HSE06 hybrid DFT gives Bi3Se4Br (C2/m) a computed Eg of 1.6 eV. r2SCAN meta-GGA gives scheelite lutetium niobate a magnetic moment of 0.0 Bohr magnetons per atom. r2SCAN meta-GGA predicts that Co8Ni8Si7Ti6 (Fm-3m) has a calculated density of 6.98 g/cm³, an E_compound − E_competing phases of 61 meV per atom, an energy of cohesion of 5.29 eV atom⁻¹ and a Fermi-level density of states of 0.89 per eV per atom. r2SCAN+rVV10 gives Co3Fe3Si2 (P42/mcm) a largest site-resolved magnetic moment of 2.91 μ_B, a magnetization of 1.49 T, a magnitude of the spin polarization at the Fermi level of 49 % and an energy by which FM order is favored over the best competing order of 152 meV per magnetic atom. In experiments on Fe1.5Co1.5Si (alloy, Fm-3m), the saturation moment per atom is 1.405 μB (1.8 K, SQUID magnetometry).